DFT results

K2GeCl6 [I4/m], applied [100]–[001] shear of +4.5%
functional: HISS+SOC
theoretical smallest direct gap: 3.960 eV

TlNa2PSe4 [I-42m]
functional: r2SCAN
theoretical smallest direct gap: 2.170 eV

GaKC2O6 [R-3]
functional: LDA
theoretical smallest direct gap: 4.790 eV

TiGeO4 [I-4m2]
functional: HSE06
theoretical smallest direct gap: 4.268 eV

CdPb2S2Se [Cm], (001) in-plane biaxial strain of +3%, no out-of-plane cell relaxation
functional: SCAN
theoretical smallest direct gap: 1.417 eV

ordered PbS0.8Se0.2 [C2/m], at the lattice parameters of Ca5S4Se
functional: HSE06
theoretical smallest direct gap: 0.208 eV

B1 strontium monoselenide
functional: LDA (VWN)
theoretical smallest direct gap: 2.649 eV
lab value: smallest direct gap 4.47 eV (NaCl structure, 2 K, at X)

aluminum orthoniobate [Cmmm]
functional: PBEsol
theoretical smallest direct gap: 1.449 eV

4H-zinc monosulfide, uniaxial [11-20] strain of -1.2%
functional: vdW-DF3-opt2
theoretical smallest direct gap: 1.951 eV
lab value: unstrained ZnS (4H, P63mc): band gap 3.85 eV

silicon(IV) oxide [P6_322], uniaxial [0001] strain of +0.8%
functional: SCAN+rVV10
theoretical smallest direct gap: 6.084 eV
lab value: unstrained SiO2 (P42/mnm): optical gap 8.75 eV (single crystal, 290 K, optical absorption threshold)

AgYSeS [P3m1], (0001) plane strained biaxially by +0.5%
functional: HSE06
theoretical smallest direct gap: 2.657 eV

fluorite ceric oxide, (111) plane strained biaxially by +1.5%
functional: HSE06
theoretical smallest direct gap: 3.723 eV
energy relative to the unstrained cell: 4.017 meV/atom
mean in-plane stress, positive in tension: 3.343 GPa
lab value: unstrained CeO2 (cubic fluorite, Fm-3m): smallest direct gap 3.27 eV (powder, UV-vis absorption)